DFT results

We ran HSE06 on UO2(SeO3) in P21/m and found that its computed direct band gap is 4.19 eV.

When half-Heusler LiMgBi in F-43m is calculated with r²SCAN, the mass per unit volume is 5.13 g/cc, the decomposition energy (negative if stable) is -80 meV atom⁻¹ and the cohesive energy per atom is 2.40 eV atom⁻¹.

When B3Cl6N3 in R3 is calculated with r²SCAN+D4, the ΔHf is -0.70 eV atom⁻¹.

We ran PBE on manganomanganic oxide in I41/a and found that its ΔHf is -1.58 eV atom⁻¹. In experiments on Mn3O4 (spinel), the formation enthalpy is -1388 kJ/mol.

We ran HSE06 with spin-orbit coupling on Cd4Se6Si in Cc and found that its Rashba parameter at the conduction band minimum (HSE06) is 0.02 eV Å, its HSE06 VBM valley splitting is 0.000 meV and its difference between the minimum direct gap and the fundamental gap (HSE06+SOC) is 0.00 eV.

We ran r²SCAN on hexagonal Laves phase V2Zr and found that its mean atomic volume is 17.0 A^3/atom. Measurements on V2Zr (Fd-3m) find a volume of 17.15 Å³/atom (diffraction).

We ran r²SCAN+U on Ni2O2(OH) in C2/m and found that its largest site-resolved magnetic moment is 1.67 μ_B, its saturation magnetization is 0.22 T and its ferromagnetic stabilization energy relative to the lowest competing magnetic order is -65 meV per magnetic atom.

When the cesium zirconium fluoride CsZr2F9 in P321 is calculated with PBE, the mean atomic volume is 22.7 A^3/atom.

We ran PBE on the lead lutetium oxide PbLu2O4 in Cmcm and found that its mass per unit volume is 9.89 g/cc, its decomposition energy (negative if stable) is 111 meV atom⁻¹ and its cohesive energy per atom is 6.12 eV atom⁻¹.

We ran r²SCAN on La6Pd7Bi6 in Cm (no spin) and found that its mean atomic volume is 26.6 A^3/atom.

We ran AFQMC on cohesion (with the RPA's size correction) on dicesium oxide in Fm-3m and found that its AFQMC atomization energy per atom is 2.52 eV atom⁻¹ and its correlation share of E_coh is 71 %. When Cs2O (R-3m) is measured, the cohesive energy is 179 kcal/mol (298 K).

When the niobium tungsten silicide Nb4WSi3 in I4/mcm is calculated with r²SCAN, the mass per unit volume is 8.50 g/cc, the decomposition energy (negative if stable) is -9 meV atom⁻¹, the cohesive energy per atom is 6.60 eV atom⁻¹ and the electronic density of states at the Fermi level N(EF) is 0.64 per eV per atom.